compound; space group; theory; atomic volume [Å^3/atom]; experiment
LaCuSi; P63/mmc, hexagonal; PBEsol; 20.7; volume = 21.41 Å³/atom (diffraction)